formula & space group & system & method & remark & result & experimental value \\
\hline
Cs2SiSe4 & C2/m & - & r2SCAN+rVV10 & - & volume 35 Å³ per atom & volume = 35.12 Å³/atom (298 K, diffraction) \\
hafnium iron germanide (Hf$_{24}$FeGe$_{15}$) & No. 44 & - & DFT-r2SCAN & - & magnetic moment 0.0 μB per atom & - \\
titanium tantalum silicide (TiTaSi) & No. 69 & - & DFT-r2SCAN & - & density 9.05 g/cm³; energy above competing phases -11 meV/atom; cohesive energy 6.43 eV/atom; states at Fermi level 0.59 per eV per atom & - \\
CuCdAuSiSe2S2 & P21 & (100) surface & DFT-r2SCAN & on (100), next to Au & barrier to splitting gaseous H2 in r2SCAN 0.849 eV; energy of H2's fragments side by side in r2SCAN 0.57 eV; transition-state energy for splitting H2 in r2SCAN 0.85 eV & - \\
magnesium lead tin phosphide (Mg$_{15}$PbSn$_{16}$P$_{32}$) & No. 82 & - & r2SCANh & - & formation energy -0.4 eV per atom & - \\
magnesium titanium nitride (MgTiN$_{2}$) & No. 166 & - & r2SCAN+rVV10, without spin-orbit coupling, averaged at 300 K, over all directions & - & mean hole mass 0.48 mₑ & - \\
Ag16GaAl7B8O32 & I-4 & - & DFT-HSE06 & - & calculated band gap 2.4 eV & - \\
Ti-Mo-Co compound Ti$_{4}$MoCo & No. 65 & (010)-oriented surface & DFT-r2SCAN & - & adsorption energy of H by r2SCAN -0.75 eV; adsorption energy of N by r2SCAN -3.71 eV; adsorption energy of H less that of N by r2SCAN 2.96 eV & - \\
Mg$_{2}$InSbN$_{4}$ & No. 7 & - & r2SCAN+rVV10 & - & volume 14 Å³ per atom & - \\
La$_{3}$AgSiSe$_{7}$ & No. 173 & neutral vacancy on the La sublattice ($\mathrm{V_{La}}$), lanthanum chemical potential at its upper limit & r2SCAN+rVV10 & - & formation energy 9.0 eV & - \\
barium indium iodide (Ba$_{4}$InI$_{3}$) & No. 221 & - & r2SCAN+rVV10 & - & bulk modulus 25 GPa & - \\
magnesium mercury tin arsenide (MgHgSn$_{2}$As$_{4}$) & No. 82 & - & r2SCAN+rVV10 & - & elongation of the equilibrium shape 1.08; flatness of the equilibrium shape 1; share of the equilibrium shape on its main form of face 25 %; mean surface energy of the equilibrium shape 0.70 J/m²; formation energy of a 5 nm particle -0.067 eV per atom; sphericity of the equilibrium shape 0.97 & - \\